DFT results

Compound; Space group; Method; Remark; Heat of formation [eV per atom]; experiment
BeHgS2; P-4m2; PBEsol; -; -0.57; -
Ru3CuAl4; P4/mmm, No. 123; PBEsol; -; -0.60; -
TiTaCu2; Pmmm, No. 47; r2SCAN; doubtful: it includes the strain energy of another functional's geometry; 0.06; -
ScRhCuSi; F-43m; LDA; -; -0.66; -
Ni6Zn2N; P4/mmm, No. 123; LDA; doubtful: it includes the strain energy of another functional's geometry; -0.24; -
Al2Se2Te; Immm, No. 71; WC; -; -0.57; -
Pb3Ge2Si; P3m1, No. 156; PBEsol+D3(BJ); -; 0.42; -
TaV2C2; R-3m, No. 166; PET-OMAD-S (machine-learned potential); -; -0.58; -
HfSiO4; P21/m; r2SCAN; -; -3.31; HfSiO4 (I41/amd): formation enthalpy = -2050 kJ/mol, or -3.542 eV/atom (powder, 298 K, drop solution calorimetry)
NaKSe; R-3m, No. 166; HSE06; -; -0.74; -
Zr3Ti3Ga2P; P-62m, No. 189; PET-OMat-S (machine-learned potential); -; -0.74; -
MgY2ScAs; P4/mmm, No. 123; SCAN+rVV10; -; -0.46; -
Lu3N2; R-3m; PET-OMat-S (machine-learned potential); -; -1.48; -
RuMo3C2N2; P-3m1, No. 164; optB88-vdW; doubtful: it includes the strain energy of another functional's geometry; -0.24; -
La2CuPtAu2Ge4; C222, No. 21; HSE06; -; -0.74; -
MnCr2Se4; P-1, No. 2; r2SCAN; doubtful; -0.88; -
RbIn4I5; I4/m, No. 87; SevenNet-l3i5 (machine-learned potential); -; -0.79; -
Ta3HfV2C6; P4mm; HSE06; -; -0.66; -
CaCu2P2; P-3m1; PET-OMAD-S (machine-learned potential); -; -0.52; -
BaZrSi2O7; C2, No. 5; PBEsol; -; -3.09; -
AuGaTe2; I-42d, No. 122; HSE06; -; -0.32; -
Ta2Pt; I4/mmm; HSE06; -; -0.52; -
TiTaW2Mo4; R-3m, No. 166; PBEsol; -; -0.14; -
Sn3TeSe8; R-3m, No. 166; HSE06; doubtful: it includes the strain energy of another functional's geometry; -0.26; -